crystal  space group  case  functional  remark  formation energy [eV per atom]  experiment
Li2NaSb  P63mc  -  LDA  -  -0.58  -
WTaC2  C2/m  -  PET-MAD-S 1.6 (machine-learned potential)  -  -0.26  -
In2ScAlN4  Cm  -  r2SCAN  doubtful: it includes the strain energy of another functional's geometry  -0.85  -
ZrHfSrBaO6  P2/m  -  r2SCAN  -  -3.61  -
Zr2N2ClBr  R3m  sheet, 1 layer  PBE+D3(BJ)  -  -1.86  -
ordered Sn0.5Ge0.5Se2  C2/m  2D form, thickness 1 layer  rVV10  doubtful: it includes the strain energy of another functional's geometry  -0.05  -
Y4ScInN6  Cm  -  LDA  doubtful: it includes the strain energy of another functional's geometry  -1.79  -
ZrTe2  P-3m1  -  PBE+D3(BJ)  -  -0.89  formation enthalpy -294.1 kJ/mol, or -1.016 eV/atom (powder, 298.15 K, fluorine combustion calorimetry)
CaCdMgO3  C2/m  -  PBEsol+D3(BJ)  doubtful: it includes the strain energy of another functional's geometry  -2.27  -
ordered Ta0.5Nb0.5N  P-6m2  -  PBEsol  -  -1.29  -
alpha-BeBr2  -  -  PBE+D3(BJ)  -  -1.18  formation enthalpy -355.7 kJ/mol (powder, 298.15 K, evaluated thermochemical table)
In4P2AsSb  Pm  -  revTPSS  -  -0.09  -
MoTaN2  P-3m1  -  SCAN  -  -0.75  -
beta-Si3N4  P63/m  -  PBE  -  -1.10  formation enthalpy -828 kJ/mol (powder, 298.15 K, fluorine combustion calorimetry)
Ga3AlIn8P12  P1  -  PBEsol  -  -0.26  -
Ag5HgSn2  Pm  -  PBEsol  -  -0.02  -
Al3GaSb2As2  Amm2  -  r2SCAN  -  -0.38  -
FeB-type TiSi  Pnma  -  WC  doubtful: it includes the strain energy of another functional's geometry  -0.84  formation enthalpy -164.6 kJ/mol, or -0.853 eV/atom (298 K)
Pt5La  P6/mmm  -  PET-OMat-S (machine-learned potential)  -  -0.79  -
AlGa10SbP12  P1  -  revPBE  doubtful: it includes the strain energy of another functional's geometry  -0.30  -
CuBa2O3  Immm  -  MACE-MPA-0 (machine-learned potential)  -  -2.07  -
rock-salt KCl  Fm-3m  -  PBE+D3(BJ)-ATM  -  -2.12  formation enthalpy -436.5 kJ/mol (298 K)
CuCoAs4  P-1  -  PET-OMat-S (machine-learned potential)  -  -0.05  -
paradamite (HZn2AsO5)  -  -  revTPSS  doubtful: it includes the strain energy of another functional's geometry  -1.26  HZn2AsO5 (Pnnm): formation enthalpy -1402 kJ/mol, or -1.614 eV/atom (powder, 298.15 K, acid-solution calorimetry in 5 N HCl)
SnTiCa2O6  P4/mmm  -  rSCAN  doubtful: it includes the strain energy of another functional's geometry  -2.85  -
VTiN2  P4/mmm  -  PET-OMat-S (machine-learned potential)  -  -1.39  -
rhombohedral Sn2K2O3  R-3m  -  PBE+D3(BJ)  -  -1.52  -
Mn2SbBi  P-6m2  -  PBE  -  0.08  -
ordered Mg0.5Cd0.5Se  R-3m  -  SevenNet-0 (machine-learned potential)  -  -0.83  -
Hf2P3I3  Pm  2D form, thickness 1 layer  PBE+D3(BJ)  -  -0.48  -
ZnMgGeSiN4  P1  -  PET-MAD-S 1.6+D3(BJ) (machine-learned potential)  -  -0.93  -
Al2Ga2InAs5  R3m  -  PET-MAD-S 1.6 (machine-learned potential)  -  -0.48  -